First-principles data

- Pr2O2Te in I4/mmm: DFT-PBEsol volume per atom 19.9 Å3/atom; vs observed: volume 21.16 Å³/atom (diffraction)